Simulation summary

## Co₄NiPt (space group P2₁/m, No. 11)
r2SCAN results
largest local moment: 2.06 μB
Js: 1.45 T
absolute DOS spin polarization at EF: 52 %
energy advantage of parallel spin alignment over the best alternative arrangement: 65 meV per magnetic atom

## Fe₃O₅ (space group P1̄, No. 2)
r2SCAN+U results
formation energy per atom: -1.51 eV per atom

## CuCo₃Ru₄O₁₂ (space group Im3̄, No. 204)
r2SCAN results
formation energy per atom: -1.04 eV per atom

## CaIrIn₂ (space group Cmcm, No. 63)
r2SCAN results
ρ: 8.57 g/cm^3
formation energy ΔEcp relative to the most competing phases: -38 meV per atom
cohesive energy: 4.06 eV per atom
D(EF): 0.49 per eV per atom

## Os₉Zn₂B₈ (space group R3m, No. 160)
PBE results
theoretical energy gap: 0.00 eV

## ScFe₆Ge₄As₂ (space group P6/mmm, No. 191)
PBE results
theoretical energy gap: 0.00 eV

## β-AgGaO₂
HSE06 results
theoretical energy gap: 1.86 eV
measured: band gap = 2.1 eV (β)

## BaAgAs (space group P6₃/mmc, No. 194)
HSE06 results
theoretical smallest direct gap: 0.69 eV

## LaTiNbO₆ (space group C2, No. 5)
r2SCAN results
theoretical smallest direct gap: 3.88 eV

## KMnAs (space group P4/nmm, No. 129)
HSE06 results
theoretical energy gap: 1.77 eV

## Ti2InB (space group P63/mmc)
r2SCAN results
ρ: 5.67 g/cm^3
formation energy ΔEcp relative to the most competing phases: 123 meV per atom
cohesive energy: 4.94 eV per atom
D(EF): 0.58 per eV per atom

## FeBO3 (space group P6322)
r2SCAN results
ρ: 4.18 g/cm^3
formation energy ΔEcp relative to the most competing phases: 66 meV per atom
cohesive energy: 5.92 eV per atom
measured: FeBO3 (trigonal, R-3c): density = 4.28 g/cm³ (298 K, X-ray density)

## LuCuSe2 (space group P3m1)
r2SCAN+rVV10 results
total magnetic moment per atom: 0.00 μ_B/atom

## KPt2Bi (space group P63/mmc)
r2SCAN results
ρ: 9.30 g/cm^3
cohesive energy: 3.78 eV per atom
D(EF): 0.68 per eV per atom

## ScNi₄Sn (space group F4̄3m, No. 216)
PBE results
theoretical energy gap: 0.00 eV

## CaAl₂Si₂O₈ (space group P2₁, No. 4)
r2SCAN results
formation energy per atom: -3.19 eV per atom
measured: CaAl2Si2O8 (P-1): formation enthalpy = -4227.9 kJ/mol (298 K)

## Ba₂Yb₂Bi₂O (space group I4/mmm, No. 139)
r2SCAN+rVV10 results
cell volume per atom: 30.4 A^3/atom

## Cs₂KBiBr₆ (space group I4/m, No. 87)
DD-RSH-CAM with spin-orbit coupling results
theoretical energy gap: 4.84 eV

## H₆Si₂O (space group P2₁, No. 4)
r2SCAN+D3 results
cell volume per atom: 11.5 A^3/atom
measured: H6Si2O (P212121): volume = 13.08 Å³/atom (diffraction)

## Au₂BiI (space group P3m1, No. 156)
r2SCAN results
theoretical energy gap: 0.00 eV

## NaGeNbO5 (space group C2/c)
r2SCAN results
total magnetic moment per atom: 0.00 μ_B/atom

## Cs2SeCl6 (space group Fm-3m)
PBE results
total magnetic moment per atom: 0.00 μ_B/atom

## Na₅Mn₅P₄N (space group P4/n, No. 85), transition: Néel
r2SCAN linear response results
T_N^MFA (linear response): 1494 K
θCW (linear response): -3145 K
width of the magnon spectrum calculated by linear response: 184 meV

## KTaSiO₅ (space group P3̄m1, No. 164)
r2SCAN results
ρ: 4.73 g/cm^3
formation energy ΔEcp relative to the most competing phases: 39 meV per atom
cohesive energy: 6.41 eV per atom

## Hf3Ta2Ir3 (space group P63/mcm)
PBE results
ρ: 16.65 g/cm^3
formation energy ΔEcp relative to the most competing phases: 7 meV per atom
cohesive energy: 7.92 eV per atom
D(EF): 0.88 per eV per atom

## Sb₂O₂(SO₄) (space group P2₁2₁2, No. 18)
PBE results
cell volume per atom: 20.6 A^3/atom

## In₂Te₃ (space group Imm2, No. 44)
r2SCAN+rVV10 results
total magnetic moment per atom: 0.00 μ_B/atom

## NbSeS (space group R3m, No. 160)
optB86b-vdW results
formation energy per atom: -1.00 eV per atom

## LiPt₇ (space group Fm3̄m, No. 225)
r2SCAN results
cell volume per atom: 14.8 A^3/atom
measured: volume = 14.41 Å³/atom (diffraction)

## rhombohedral AlF₃
HSE06 results
theoretical smallest direct gap: 10.24 eV
ρ: 3.08 g/cm^3
formation energy ΔEcp relative to the most competing phases: -3723 meV per atom
measured: band gap = 11.0 eV (approximate value), density = 3.197 g/cm³ (293 K)

## Cr2SbAsO6 (space group R3), transition: Curie
PBE force theorem, Monte Carlo results
TC from force-theorem Jij: 241 K

## TlAg2EuTe4 (space group P4mm)
r2SCAN+rVV10 results
remark: the magnetic order is undecided
largest local moment: 6.82 μB
Js: 0.35 T
absolute DOS spin polarization at EF: 81 %
energy advantage of parallel spin alignment over the best alternative arrangement: 1 meV per magnetic atom